formula & space group & method & result & measured \\
\hline
DyPt2Ge2 & P4/nmm, No. 129 & DFT-r2SCAN & DOS at E_F 0.51 per eV per atom & - \\
Fe3Pd6Pt & P21/m & DFT-r2SCAN & Pt atomic magnetic moment μ(Pt) 0.28 μ_B & - \\
LiTaF6 & Fm-3m, No. 225 & r2SCAN shifted to the HSE06 gap & long-wavelength refractive index 1.44; high-frequency dielectric constant 2.09; index of refraction at 589 nm 1.45; Abbe number V_d 67; direct absorption edge (α = 1 μm⁻¹) 8.53 eV; theoretical optical absorption onset relative to E_g 0.05 eV & - \\
C13H13NO2 & P21, No. 4 & r2SCAN+rVV10 & formation energy from the elements -0.1 eV atom⁻¹ & - \\
lanthanum orthoferrite (LaFeO3) & - & r2SCAN+U & zz component of the La electric-field-gradient tensor in its principal axis system -11.1 ×10²¹ V/m²; asymmetry parameter of the electric field gradient at La 0.32; absolute value of eQV_zz/h at the lanthanum nucleus 55.3 MHz; position of the highest-frequency peak in the lanthanum NQR spectrum 11.7 MHz; zz component of the Fe electric-field-gradient tensor in its principal axis system -0.52 ×10²¹ V/m²; asymmetry parameter of the electric field gradient at Fe 0.54 & - \\
CaY3Co & C2/m & DFT-r2SCAN & mean atoms-in-molecules (AIM) charge on Ca 0.98 e; mean atoms-in-molecules (AIM) charge on Y 0.42 e; mean atoms-in-molecules (AIM) charge on Co -2.25 e & - \\
Y3Sc4Pd4 & Immm & DFT-r2SCAN & R at λ = 450 nm 38 %; R at λ = 550 nm 50 %; R at λ = 633 nm 53 %; R at λ = 650 nm 54 % & - \\
Ba3Rh4Ge4 & I-43m, No. 217 & DFT-r2SCAN & germanium 4p occupation number per atom 3.1; occupied Ge 4p band centre relative to E_F -2.66 eV & - \\
Al2GeS & I-42d, No. 122 & DFT-r2SCAN & shear modulus 38.1 GPa; tensile modulus 96.5 GPa; Poisson's ratio 0.27; mass density 3.01 g cm⁻³; bulk modulus 68.9 GPa; universal anisotropy index A^U 0.68 & - \\
Nb2CoAs & P21/m, No. 11 & DFT-r2SCAN & niobium 4d occupation number per atom 4.3; occupied Nb 4d band centre relative to E_F -2.63 eV; cobalt 3d occupation number per atom 7.8; occupied Co 3d band centre relative to E_F -2.34 eV; arsenic 4s occupation number per atom 1.5; occupied As 4s band centre relative to E_F -12.70 eV & - \\
Fr2KRuF6 & Fm-3m, No. 225 & DFT-r2SCAN & shortest Ru–F distance 2.01 angstrom; shortest K–F distance 2.58 angstrom; shortest Fr–F distance 3.26 angstrom & - \\
C19H18O2 & P21, No. 4 & r2SCAN+rVV10 & carbon 2p occupation number per atom 2.8; centre of gravity of the occupied C 2p states with respect to the top of the valence band -4.22 eV; hydrogen 1s occupation number per atom 0.7; centre of gravity of the occupied H 1s states with respect to the top of the valence band -5.07 eV; oxygen 2p occupation number per atom 4.6; centre of gravity of the occupied O 2p states with respect to the top of the valence band -3.25 eV & - \\
BaSrNb2O6 & P4/mmm, No. 123 & DFT-r2SCAN & shear modulus 94.5 GPa; tensile modulus 243 GPa; Poisson's ratio 0.28; mass density 6.25 g cm⁻³; bulk modulus 187 GPa; universal anisotropy index A^U 0.32 & - \\
La3Ni6Rh2Pt & R-3m, No. 166 & DFT-r2SCAN & lanthanum 5d occupation number per atom 2.4; occupied La 5d band centre relative to E_F -2.95 eV; lanthanum 4f occupation number per atom 0.3; occupied La 4f band centre relative to E_F -2.03 eV; nickel 3d occupation number per atom 8.8; occupied Ni 3d band centre relative to E_F -1.82 eV & - \\
LaGaSi & P63/mmc, No. 194 & DFT-r2SCAN & ω_p 2.96 eV; v_F,rms 5.52 ×10⁵ m/s; interconnect figure of merit ρλ 32.3 ×10⁻¹⁶ Ω m²; ω_p,min 2.53 eV; largest principal value of ω_p 3.16 eV; figure of merit ρλ along the optimal transport axis 28.9 ×10⁻¹⁶ Ω m² & - \\
NaTa(BO3)2 & R-3 & DFT-r2SCAN & electron effective mass for density of states calculations 1.5 m_0; N_c at room temperature 4.8e+19 per cm³; energy difference between the first and second conduction bands 0.37 eV; effective mass of holes 2.3 m_0; hole DOS mass m_dh 8.9 m_0; hole effective density of states (Nv) at room temperature 6.7e+20 per cm³ & - \\
CePt2Sn2 & P4/nmm, No. 129 & DFT-r2SCAN & average volume per atom 23 Å^3/atom & volume = 21.79 Å³/atom (diffraction) \\
BaLa2Sb2 & P4/mbm, No. 127 & r2SCAN+rVV10 & formation energy from the elements -1.2 eV atom⁻¹ & - \\
TaNb4Ir5 & P4/mmm, No. 123 & DFT-r2SCAN & ω_p 7.32 eV; v_F,rms 6.63 ×10⁵ m/s; interconnect figure of merit ρλ 6.45 ×10⁻¹⁶ Ω m²; ω_p,min 6.81 eV; largest principal value of ω_p 7.57 eV; figure of merit ρλ along the optimal transport axis 5.84 ×10⁻¹⁶ Ω m² & - \\
SrAg6O4 & Pnna, No. 52 & DFT-HSE06 & theoretical band gap 2.0 eV & - \\
HfZr2Pd9 & P4/mmm, No. 123 & DFT-r2SCAN & ε′(633 nm) 33; ε″(633 nm) 33 & - \\
K2MnGeTe4 & I-42m, No. 121 & r2SCAN+rVV10 & zz component of the Te electric-field-gradient tensor in its principal axis system 53.0 ×10²¹ V/m²; asymmetry parameter of the electric field gradient at Te 0.33 & - \\
YNi2As2 & P4/nmm & DFT-r2SCAN & ω_p 3.90 eV; v_F,rms 5.30 ×10⁵ m/s; interconnect figure of merit ρλ 18.0 ×10⁻¹⁶ Ω m²; ω_p,min 3.09 eV; largest principal value of ω_p 4.25 eV; figure of merit ρλ along the optimal transport axis 14.8 ×10⁻¹⁶ Ω m² & - \\
YCuSeS & P3m1 & DFT-r2SCAN & energy separation between the two highest valence bands 0.00 eV & - \\